Simulation summary

Task: estimate the GGA-PBE result for Zr4TaC5 [I4/mmm].
Answer: DOS within ~0.2 eV of EF 0.200 states/eV per atom

Q: What does r²SCAN give for monoclinic HgP4 [P21/c, #14]?
A: The unit cell dimension a is 5.507 Å, the cell length b is 5.257 Å, the unit-cell edge length c is 7.833 Å, the mass per unit volume is 4.960 g/cm3, the nearest-neighbor distance averaged over all atoms is 2.244 Å and the interaxial angle β in the conventional cell is 106.7 deg.

Q: What does PET-OMat-S (machine-learned potential) give for tetragonal FePt2Ni3 [P4/mmm, #123]?
A: The formation energy per atom is -0.08 eV per atom.

Task: estimate the GGA-PBEsol result for the (0 1 0) face of monoclinic HfTiSe4 [Pc, #7] (6.5 Å thick film).
Answer: conduction band minimum below the vacuum level 5.00 eV

Task: estimate the PET-OMat-S (machine-learned potential) result for neutral Li_As in tetragonal LiMnAs [P4/nmm, #129] (24-atom supercell, elemental reference states).
Answer: E_f 2.87 eV

Task: estimate the GGA-PBEsol result for hexagonal Cu3Sn [P63/mmc, #194].
Answer: unit cell dimension a 5.492 Å, unit-cell edge length c 4.236 Å, mass per unit volume 9.284 g/cm3, nearest-neighbor distance averaged over all atoms 2.601 Å and closest atom–atom distance 2.565 Å
Measurements on Cu3Sn (orthorhombic Cu3Ti type, Pmmn) find a density of 8.9 g/cm³.

Q: What does SevenNet-0 (machine-learned potential) give for the (010) surface of Pt2GeSi [P21/m] (3.7 Å film)?
A: The surface energy per unit area is 0.95 J/m^2.

Q: What does GGA-PBE give for the (1 0 0) face of tetragonal GeSc2Te4 [I-4m2, #119] (5.9 Å thick film)?
A: The computed band gap Eg is 0.80 eV.

Q: What does GGA-PBEsol give for the (11-20) face of hexagonal WMo2N3 [P-6m2, #187] (5.7 Å thick film)?
A: The E_vac − EF is 4.46 eV.

Q: What does GGA-PBE give for the (1 1 0) face of chalcopyrite InGaP2 (8.0 Å thick film)?
A: The ionization potential (IP) is 5.28 eV.

Task: estimate the GGA-PBE result for Cd_Fe in monoclinic NaFeO2 [C2/m, #12] (site fraction 1/8).
Answer: total magnetic moment per cell 6 μ_B and maximum atom-resolved spin moment 3.632 μ_B

Q: What does LDA give for rhombohedral Al4C3?
A: The volume is 11.2 A^3/atom.
Experimentally, it has a volume of 11.42 Å³/atom (diffraction).

Q: What does SevenNet-l3i5 (machine-learned potential) give for the (101) surface of rutile TiO2 [P42/mnm] (5.0 Å film)?
A: The surface energy per unit area is 0.73 J/m^2.
Experiment gives TiO2 (rutile, P42/mnm) a mean surface energy of 2.2 J/m² (anhydrous surface).

Q: What does PET-MAD-S 1.6 (machine-learned potential) give for Ta_Zr in monoclinic ZrPt3Si4 [Pm, #6] (-3% biaxial strain in the (001) plane (indexed on the ordered cell), 1 in 4)?
A: The ΔE_sub is 0.36 eV.

Task: estimate the HSE06@PBE result for an ultrathin sheet of Sb2Se3.
Answer: computed widest DOS gap near the Fermi level EF 1.267 eV and computed occupied-unoccupied gap 1.267 eV

Q: What does PET-OMat-S (machine-learned potential) give for Zn_Al in A15 Nb3Al (site fraction 1/8)?
A: The ΔE_sub is 0.85 eV.

Task: estimate the GGA-PBE result for As_O (site 3 of 5) in monoclinic SiO2 [C2, #5] (site fraction 1/16) (remark: doubtful: it includes the strain energy of another functional's geometry).
Answer: ΔE_sub 5.63 eV

Task: estimate the WC result for W substituting for Nb in rhombohedral KNbO3 [R3m] (1 in 7) (remark: doubtful: it includes the strain energy of another functional's geometry).
Answer: ΔE_sub 1.47 eV

Task: estimate the r²SCAN result for rhombohedral Ca3MgTe8 [R-3, #148].
Answer: ΔH_mix relative to MgTe2 (Pa-3) and CaTe2 (Pa-3) 6.386 meV per atom

Task: estimate the GGA-PBEsol result for Pb2SSe [Pmn21].
Answer: unit cell dimension a 4.237 Å, cell length b 12.01 Å, unit-cell edge length c 4.243 Å, mass per unit volume 8.080 g/cm3, nearest-neighbor distance averaged over all atoms 2.947 Å and closest atom–atom distance 2.922 Å

Q: What does GGA-PBE give for neutral V_Pt in cubic SrPt2 [Fd-3m, #227] (cell size N_atoms = 24)?
A: The mean radial displacement of the defect's first coordination shell (positive outward) is 0.034 Å and the largest displacement magnitude among host-lattice atoms is 0.077 Å.

Task: estimate the GGA-PBEsol result for monoclinic ZrTiSiGe [P21/m, #11].
Answer: unit cell dimension a 5.189 Å, cell length b 3.703 Å, unit-cell edge length c 7.315 Å, mass per unit volume 6.042 g/cm3, nearest-neighbor distance averaged over all atoms 2.572 Å and interaxial angle β in the conventional cell 110.3 deg

Task: estimate the GGA-PBEsol result for In2PAs [P1].
Answer: unit cell dimension a 4.231 Å, cell length b 7.320 Å and unit-cell edge length c 11.19 Å

Q: What does GGA-PBE give for TiNiSi [P4/nmm] (remark: without LO-TO splitting)?
A: The maximum zone-center phonon frequency (no LO-TO splitting) is 393 1/cm.